Sn6S5Se (space group P-3m1, trigonal) by DFT-PBEsol => mass density 5.470 g cm⁻³, avg. NN distance rNN 2.880 angstrom, lattice constant a 4.084 angstrom, unit-cell edge length c 20.00 angstrom, average distance from the Sn site to its 6 nearest neighbors 2.888 angstrom
C3Ge2Si (space group P3m1, trigonal) by DFT-PBE => mass density 4.985 g cm⁻³, avg. NN distance rNN 1.938 angstrom, lattice constant a 3.203 angstrom, unit-cell edge length c 7.850 angstrom, average distance from the C site to its 4 nearest neighbors 1.962 angstrom
ScCrH2 (scandium chromium hydride) (space group Pmmm, orthorhombic) by DFT-PBEsol => mass density 4.108 g cm⁻³, avg. NN distance rNN 1.812 angstrom, lattice constant a 2.970 angstrom, cell length b 3.177 angstrom, unit-cell edge length c 4.241 angstrom, average distance from the Cr site to its 4 nearest neighbors 1.757 angstrom
intermetallic CaHoPd2 (space group Fm-3m, cubic), +3% (001) biaxial strain by DFT-PBEsol (remark: not the ground state) => mass density 8.125 g cm⁻³, avg. NN distance rNN 3.029 angstrom, shortest Ho nearest-neighbour distance 3.029 angstrom, first-shell Ho bond distance (max.) 3.029 angstrom, (001) out-of-plane strain -2.891 %
MnCoN (manganese cobalt nitride) (space group Pnma, orthorhombic) by DFT-PBEsol => mass density 8.097 g cm⁻³, avg. NN distance rNN 1.971 angstrom, lattice constant a 5.864 angstrom, cell length b 2.615 angstrom, unit-cell edge length c 6.840 angstrom, average distance from the N site to its 9 nearest neighbors 2.143 angstrom
CaPbTi2O6 (calcium lead titanium oxide) (space group Pmm2, orthorhombic) by DFT-PBEsol => mass density 5.805 g cm⁻³, avg. NN distance rNN 1.965 angstrom, lattice constant a 3.763 angstrom, cell length b 7.597 angstrom, unit-cell edge length c 4.392 angstrom, average distance from the Ti site to its 6 nearest neighbors 2.031 angstrom
Be4CdS5 (beryllium cadmium sulfide) (space group I-4m2, tetragonal) by DFT-PBEsol => mass density 3.212 g cm⁻³, avg. NN distance rNN 2.148 angstrom, lattice constant a 3.515 angstrom, unit-cell edge length c 25.84 angstrom, average distance from the Be site to its 4 nearest neighbors 2.115 angstrom
Ga2CS (space group R-3m) by DFT-PBEsol => mass density 5.865 g cm⁻³, avg. NN distance rNN 2.274 angstrom, lattice constant a 3.270 angstrom, unit-cell edge length c 16.83 angstrom, average distance from the Ga site to its 3 nearest neighbors 2.182 angstrom
ordered SnZr0.5Ti0.5O3 (space group Amm2, orthorhombic) by DFT-PBE => mass density 5.539 g cm⁻³, avg. NN distance rNN 1.978 angstrom, lattice constant a 7.891 angstrom, cell length b 5.849 angstrom, unit-cell edge length c 6.138 angstrom, average distance from the Sn site to its 5 nearest neighbors 2.468 angstrom
intermetallic Ti2AgZn (space group P4/mmm, tetragonal) by DFT-PBEsol => mass density 7.162 g cm⁻³, avg. NN distance rNN 2.748 angstrom, lattice constant a 2.812 angstrom, unit-cell edge length c 7.884 angstrom, average distance from the Ag site to its 14 nearest neighbors 3.010 angstrom
CrVF6Cl2 (space group Fm-3m) by DFT-PBE => mass density 3.703 g cm⁻³, avg. NN distance rNN 2.132 angstrom, lattice constant a 8.022 angstrom, average distance from the Cr site to its 6 nearest neighbors 2.072 angstrom
ordered In0.4Al0.6P0.8As0.2 (space group R3m, rhombohedral) by DFT (r2SCAN) => mass density 3.677 g cm⁻³, avg. NN distance rNN 2.408 angstrom, lattice constant a 4.021 angstrom, unit-cell edge length c 49.28 angstrom, average distance from the In site to its 4 nearest neighbors 2.530 angstrom
NaAg2BiS4 (sodium silver bismuth sulfide) (space group I-42m, tetragonal) by DFT (LDA) => mass density 4.879 g cm⁻³, avg. NN distance rNN 2.494 angstrom, lattice constant a 6.129 angstrom, average distance from the Bi site to its 4 nearest neighbors 2.508 angstrom
ordered ZnSe0.25Te0.75 (space group P3m1, trigonal) by DFT-PBEsol => mass density 5.652 g cm⁻³, avg. NN distance rNN 2.556 angstrom, lattice constant a 4.211 angstrom, unit-cell edge length c 13.84 angstrom, average distance from the Zn site to its 4 nearest neighbors 2.585 angstrom
B2 AuMg by DFT-PBEsol => mass density 10.65 g cm⁻³, avg. NN distance rNN 2.819 angstrom, lattice constant a 3.256 angstrom, average distance from the Mg site to its 8 nearest neighbors 2.819 angstrom; vs experimental value: a = 3.259 Å (CsCl type)
WC-type NbN (space group P-6m2) by DFT-PBE => mass density 8.123 g cm⁻³, avg. NN distance rNN 2.235 angstrom, lattice constant a 2.960 angstrom, unit-cell edge length c 2.881 angstrom, shortest distance between niobium and a neighbouring atom 2.235 angstrom; vs experimental value: a = 2.94, c = 2.79 Å (diffraction); NbN (δ, cubic, Fm-3m): density 8.3 g/cm³
fluorite-type PtSn2 (space group Fm-3m), -0.8% biaxial strain in the (001) plane by DFT-PBEsol => mass density 10.76 g cm⁻³, avg. NN distance rNN 2.788 angstrom, shortest Sn nearest-neighbour distance 2.788 angstrom, first-shell Sn bond distance (max.) 2.788 angstrom, (001) out-of-plane strain 0.999 %
Ba2AsNbO6 (space group P4/mmm) by DFT-PBEsol => mass density 6.471 g cm⁻³, avg. NN distance rNN 2.169 angstrom, lattice constant a 4.081 angstrom, unit-cell edge length c 8.294 angstrom, average distance from the As site to its 6 nearest neighbors 2.094 angstrom
Al3B5As8 (space group Pm, monoclinic) by PBE+D3(BJ) => mass density 4.451 g cm⁻³, avg. NN distance rNN 2.111 angstrom, lattice constant a 6.003 angstrom, cell length b 3.411 angstrom, unit-cell edge length c 13.56 angstrom, conventional-cell β 99.38 degrees
CoGe2 (space group Cmce) by DFT (r2SCAN) => mass density 8.007 g cm⁻³, avg. NN distance rNN 2.447 angstrom, lattice constant a 10.81 angstrom, cell length b 5.598 angstrom, unit-cell edge length c 5.600 angstrom, average distance from the Co site to its 9 nearest neighbors 2.460 angstrom; vs experimental value: CoGe2 (face-centered orthorhombic): density 7.5 g/cm³
Pt2SnSi (space group Pmc21) by DFT-PBE => mass density 12.29 g cm⁻³, avg. NN distance rNN 2.449 angstrom, lattice constant a 3.810 angstrom, cell length b 6.488 angstrom, unit-cell edge length c 5.870 angstrom, average distance from the Sn site to its 8 nearest neighbors 2.877 angstrom
BaCa2S3 (space group P-3m1) by DFT-PBEsol => mass density 3.435 g cm⁻³, avg. NN distance rNN 2.899 angstrom, lattice constant a 4.140 angstrom, unit-cell edge length c 10.21 angstrom, average distance from the Ca site to its 6 nearest neighbors 2.861 angstrom
GeWO5 (space group Amm2, orthorhombic) by DFT-PBEsol => mass density 6.418 g cm⁻³, avg. NN distance rNN 1.862 angstrom, lattice constant a 3.701 angstrom, cell length b 3.741 angstrom, unit-cell edge length c 12.58 angstrom, average distance from the Ge site to its 5 nearest neighbors 1.892 angstrom
Sr2GaSbO6 (space group Fm-3m), -1% biaxial strain in the (110) plane by DFT-PBEsol => mass density 6.363 g cm⁻³, avg. NN distance rNN 2.115 angstrom, shortest O nearest-neighbour distance 1.938 angstrom, first-shell O bond distance (max.) 1.971 angstrom, (110) out-of-plane strain 0.658 %; vs experimental value: unstrained Sr2GaSbO6 (tetragonal, I4/m): density 6.22 g/cm³
SnZn6SeTe6 (space group Cm, monoclinic) by DFT-PBE => mass density 5.603 g cm⁻³, avg. NN distance rNN 2.672 angstrom, lattice constant a 7.553 angstrom, cell length b 4.233 angstrom, unit-cell edge length c 25.16 angstrom, conventional-cell β 92.76 degrees
ordered SnS0.5Se0.5 (space group R-3m, rhombohedral) by DFT-PBE => mass density 5.508 g cm⁻³, avg. NN distance rNN 2.953 angstrom, lattice constant a 4.206 angstrom, unit-cell edge length c 20.57 angstrom, average distance from the Sn site to its 6 nearest neighbors 2.973 angstrom
ordered Sn0.5Ge0.5Sb2S4 (space group Cm, monoclinic) by DFT-PBEsol => mass density 4.577 g cm⁻³, avg. NN distance rNN 2.537 angstrom, lattice constant a 12.28 angstrom, cell length b 5.457 angstrom, unit-cell edge length c 11.11 angstrom, conventional-cell β 114.2 degrees
intermetallic Nb6InPb (space group Pm-3, cubic), +1.5% (001) biaxial strain by DFT-PBEsol => mass density 9.790 g cm⁻³, avg. NN distance rNN 2.685 angstrom, shortest In nearest-neighbour distance 2.937 angstrom, first-shell In bond distance (max.) 2.976 angstrom, (001) out-of-plane strain -1.421 %
SrPbZr2O6 (space group P4/mmm) by DFT (r2SCAN) => mass density 6.633 g cm⁻³, avg. NN distance rNN 2.245 angstrom, lattice constant a 4.155 angstrom, unit-cell edge length c 8.314 angstrom, average distance from the Pb site to its 12 nearest neighbors 2.960 angstrom
LiHgB2C2 (space group P-3m1, trigonal) by DFT-PBE => mass density 6.414 g cm⁻³, avg. NN distance rNN 1.917 angstrom, lattice constant a 2.767 angstrom, unit-cell edge length c 9.887 angstrom, average distance from the Hg site to its 18 nearest neighbors 3.309 angstrom
fluorite-type SnO2 (space group Fm-3m, cubic) by DFT-PBE (remark: doubtful) => mass density 7.420 g cm⁻³; vs experimental value: SnO2 (tetragonal, P42/mnm): density 6.9 g/cm³
Li2SnF6 (space group P-31m) by DFT-PBEsol => mass density 4.221 g cm⁻³, avg. NN distance rNN 1.997 angstrom, lattice constant a 4.954 angstrom, unit-cell edge length c 4.564 angstrom, average distance from the Sn site to its 6 nearest neighbors 1.994 angstrom; vs experimental value: a = 4.95, c = 4.56 Å (α, Li2ZrF6 type, low-temperature phase)